Ti2CsCl7 (space group P21/m) | r2SCAN meta-GGA | volume: 27.7 Å³ per atom [measured: Ti2CsCl7 (P2/c): volume = 26.16 Å³/atom (diffraction)]